2H-SiC, +0.8% equibiaxial strain in (112̄0); DFT-r2SCAN; lowest q = 0 optical phonon frequency ν_opt (minus sign if imaginary) 270.1 cm-1; one-third of the trace of the high-frequency dielectric tensor 6.629; static refractive index n(0) averaged over directions 2.575 [observed: unstrained SiC (2H, P63mc): refractive index 2.6686 (at 500 nm); unstrained SiC (P63mc): electronic permittivity 6.51 (in the basal plane, long-wavelength limit of Cauchy fit to measured indices)]